Computed values

Formula  Space group  Theory  V/N [A^3/atom]  observed
Tl3AsS4  Pnma  HSE06+D3  26.4  volume = 27.39 Å³/atom (diffraction)
åkermanite (dicalcium magnesium disilicate)  -  r2SCAN+D4  12.6  volume = 12.81 Å³/atom (diffraction)
strontium bismuth niobate  Cmc2$_1$, #36  r²SCAN  13.9  volume = 13.53 Å³/atom (diffraction)
tetragonal bismuth oxide iodide  -  MS2  25.6  volume = 24.16 Å³/atom (diffraction)